BaSrAl2Ge2N6 [P21] was studied in hybrid DFT (HSE06), where its V/N equals 13.4 Å^3/atom. Within DFT (r2SCAN), Cu2 Hg2 Zn1 [I4/mmm] is found to have a V/N of 16.1 Å^3/atom. Within r2SCAN+U+rVV10, Fe10O11 [C2] is found to have a V/N of 10.6 Å^3/atom. Within DFT (r2SCAN), scandium orthoniobate [P2/c] is found to have a V/N of 13.2 Å^3/atom. N3 Tl2 Zr4 [R-3m] was studied in DFT (r2SCAN), where its V/N equals 16.2 Å^3/atom. Within HSEsol, Mg2CdH6 [P42/mnm] is found to have a V/N of 10.5 Å^3/atom. Sc2 Se1 [P4/nmm] was studied in DFT (r2SCAN), where its V/N equals 22.2 Å^3/atom. Within r2SCAN+rVV10, Be2 S3 Se1 Zn2 [P2_1] is found to have a V/N of 17.3 Å^3/atom. Within DFT (r2SCAN), Sr16UTa6TcO24N8 [P1] is found to have a V/N of 14.9 Å^3/atom. Within DFT (r2SCAN), C3 Hf1 Mo1 Ta1 [Cmcm] is found to have a V/N of 11.2 Å^3/atom. 3R-tantalum disulphide was studied in vdW-DF-cx, where its V/N equals 19.0 Å^3/atom. Experimentally, TaS2 (Fmm2) has a volume of 35.06 Å³/atom (diffraction). Within r2SCAN+rVV10, As8 Bi23 Mo1 Te24 [Cm] is found to have a V/N of 33.2 Å^3/atom. In3 Mg1 N2 Ni8 [P2/m] was studied in revTPSS, where its V/N equals 12.1 Å^3/atom. Ag2 F3 Nb3 O7 [P2_1] was studied in DFT (r2SCAN), where its V/N equals 12.7 Å^3/atom. Co1 Fe3 N4 [P-43m] was studied in DFT (r2SCAN), where its V/N equals 10.6 Å^3/atom. Gd1 Hf1 O6 Ta1 [Pna2_1] was studied in DFT (r2SCAN), where its V/N equals 12.7 Å^3/atom. Cu2Si2O5 [Ccc2] was studied in r2SCAN+U+rVV10, where its V/N equals 14.7 Å^3/atom. Within r2SCAN+rVV10, I9 In4 K3 Na2 [I4/mmm] is found to have a V/N of 40.0 Å^3/atom. Within DFT (r2SCAN), Li7 P1 Zn1 [P3m1] is found to have a V/N of 14.7 Å^3/atom. Within r2SCAN+rVV10, magnesium tetraboride [C2/m] is found to have a V/N of 8.9 Å^3/atom. Experimentally, MgB4 (Pnma) has a volume of 9.04 Å³/atom (diffraction). Within r2SCAN+rVV10, AlIrI2Br4 [C2/c] is found to have a V/N of 29.1 Å^3/atom. Fe3 Zn1 [Fm-3m] was studied in OFR2, where its V/N equals 11.7 Å^3/atom. Within DFT (r2SCAN), PaW2 [Fd-3m] is found to have a V/N of 19.6 Å^3/atom. Within HSE06+D3, As4 Ge2 Pt1 Sn1 [I-42m] is found to have a V/N of 23.5 Å^3/atom. Ba5 La3 Sb6 [P2_1] was studied in r2SCAN+rVV10, where its V/N equals 37.1 Å^3/atom. Within DFT (PBEsol), Ca2 Ge3 Th3 [P6_3/mcm] is found to have a V/N of 26.0 Å^3/atom. Within r2SCAN+rVV10, As3 Ga7 O18 [P2/m] is found to have a V/N of 10.0 Å^3/atom. Ge1 Si7 [P-43m] was studied in hybrid DFT (HSE06), where its V/N equals 20.4 Å^3/atom. ramsdellite MnO2 [Pnma] was studied in r2SCAN+rVV10, where its V/N equals 9.7 Å^3/atom. In the lab, MnO2 (Pnma) shows a volume of 9.85 Å³/atom (diffraction). Ag1 O2 Tl1 [R-3m] was studied in DFT (r2SCAN), where its V/N equals 16.3 Å^3/atom. Bi2 Ca7 O6 Si1 [Ccce] was studied in DFT (r2SCAN), where its V/N equals 18.6 Å^3/atom. Within DFT (r2SCAN), Ir1 La1 O5 [P-1] is found to have a V/N of 14.7 Å^3/atom.